Crystal	Symmetry	System	Method	Computed smallest direct gap [eV]	measured
B1 zinc oxide	-	(001) plane strained biaxially by +1.6%, remaining dimensions unchanged	GW (G₀W₀@LDA)	3.444	unstrained ZnO (hexagonal, P63mc): band gap = 3.3 eV
CaHfO2F2	R3m	-1.6% uniaxial strain along [11-20]	DFT-LDA	5.599	-
Hf₅S₆Se₄	Cm, monoclinic	(001)-plane biaxial strain: -1%	HSE06@PBE	1.417	-
Mg₃Zn₅S₇Se	P3m1, trigonal	(11-20)-plane biaxial strain: -2%	PW91	1.776	-
InAlO₃	R3c, rhombohedral	-	revPBE	2.554	-
barium dititanate	C2, monoclinic	-	PBE0	4.832	-
tantala	Cmmm, orthorhombic	+2% uniaxial strain parallel to [010]	GW (G₀W₀@PBE)	4.080	unstrained Ta2O5 (Amm2): band gap = 4.0 eV (powder, diffuse reflectance)
rutile titanium dioxide	P4₂/mnm, tetragonal	-	DFT (PBE)	1.829	smallest direct gap = 3.2 eV (rutile)
MgO	Fm-3m	-2.4% biaxial strain in the (111) plane	GW (G₀W₀@PBE)	7.282	unstrained MgO (rock salt, Fm-3m): band gap = 7.7 eV
MgGeC2N4	C2/m	-	HSE06@PBE	2.248	-
PbGeSiN4	Pm	on the lattice of SnGeSiN4	HSE06@PBE	1.834	-
Hf₃TiSe₈	C2/m, monoclinic	shear strain of +1.5% between the [100] and [010] directions	r2SCAN+D3(BJ)	0.335	-